r²SCAN run on Ga5RuLa [P4/mmm] finished: volume = 19.5 Å³/atom
r2SCANh+SOC run on Zn5Cd2S5Te2 [R3m] finished: calculated band gap = 0.82 eV
HSE06 run on GaPtMg2O6 [R3] finished: formation energy = -1.63 eV/atom
HSE06 run on Ti2Ag [I4/mmm], +1% uniaxial strain along [100] finished: density of states within about 0.2 eV of the Fermi level = 0.362 states/eV per atom, mean Fermi velocity = 5.399 10⁵ m/s, energy relative to the unstrained cell = 0.705 meV/atom, uniaxial stress, positive in tension = 1.174 GPa
LDA run on SrSe2 [C2/c] finished: calculated band gap = 0.33 eV
HSE06+D3(BJ) run on ordered In0.75Ga0.25Se0.5S0.5 [Cm] finished: volume = 23.1 Å³/atom
r²SCAN run on Zn5Au [P-62m] finished: lowest optical phonon at the zone centre (negative if imaginary) = 86.07 cm⁻¹
r²SCAN run on BiTeSe [C2/m] finished: density = 7.136 g/cm³, mean distance to the nearest neighbour = 2.703 Å, lattice constant a = 11.49 Å, lattice constant b = 4.359 Å, lattice constant c = 9.252 Å, β of the conventional cell = 123.4 °
r2SCAN+D3(BJ) run on In2Ga2S3Se [R3m], +2% biaxial strain in the (0001) plane, other dimensions held (remark: without LO-TO splitting) finished: highest zone-center phonon = 312 cm-1
PET-OMat-S (machine-learned potential) run on Sn7S2Se2Te3 [R-3m] finished: formation energy = -0.36 eV/atom
PET-OMat-S (machine-learned potential) run on Lu4SnC2Bi [P-6m2] finished: volume = 21.1 Å³/atom
PBEsol run on ordered Sc0.5In0.5N [R3m], (0001)-plane biaxial strain: -1.5% finished: lowest optical phonon at the zone centre (negative if imaginary) = 99.18 cm⁻¹, mean lattice thermal conductivity at 300 K = 60.79 W/(m K), lattice thermal conductivity across the c axis at 300 K = 72.96 W/(m K), lattice thermal conductivity along the c axis at 300 K = 36.45 W/(m K), mean lattice thermal conductivity at 300 K with a single isotope of each element = 61.08 W/(m K)
optB86b-vdW run on PbSrAs [Cmcm] (remark: doubtful: it includes the strain energy of another functional's geometry) finished: formation energy = -0.59 eV/atom
PET-OMAD-S+D3(BJ) (machine-learned potential) run on Cs2LiAlCl6 [Fm-3m] finished: volume = 23.5 Å³/atom
r²SCAN run on monoclinic ZrO2 [P21/c] finished: calculated band gap = 4.13 eV [measured: band gap = 5.83 eV (monoclinic, direct)]
HSE06+BSE run on Au2N2C2SO [Pm], (001)-plane biaxial strain: +3% finished: binding energy of the lowest direct exciton = 1.287 eV
vdW-DF3-opt2 run on MgIn3 [Pm-3m] finished: volume = 24.4 Å³/atom
optB86b-vdW run on NiZnP [P4/nmm] finished: volume = 13.2 Å³/atom
MS-PBEl run on CuNiAuHf [Pmmm] finished: formation energy = -0.22 eV/atom
PET-OMAD-S (machine-learned potential) run on Ga2In2BNP4 [Cm] finished: shear modulus (Hill average) = 46.50 GPa, Young's modulus (Hill average) = 118.9 GPa, highest zone-centre vibration of the computed cell = 864.5 cm⁻¹, energy of mixing from Ga4BNP4 and In4BNP4 in the Cm structure = 31.92 meV/atom, Poisson's ratio (Hill average) = 0.279, longitudinal speed of sound in a polycrystal = 5.623 km/s
rVV10 run on Zr2SiAsTe2 [P-4m2] finished: formation energy = -0.76 eV/atom
r²SCAN run on Pd3YP [I4mm] finished: formation energy = -0.93 eV/atom
HSE06+D3 run on S [Cmme] finished: calculated band gap = 1.86 eV [measured: S (orthorhombic, Fddd): band gap = 2.6 eV]
r²SCAN run on Bi2Cs3Br9 [P-3m1], (0001)-plane biaxial strain: +1.5% finished: volume = 40.5 Å³/atom [measured: unstrained Bi2Cs3Br9 (P-3m1): volume = 38.79 Å³/atom (diffraction)]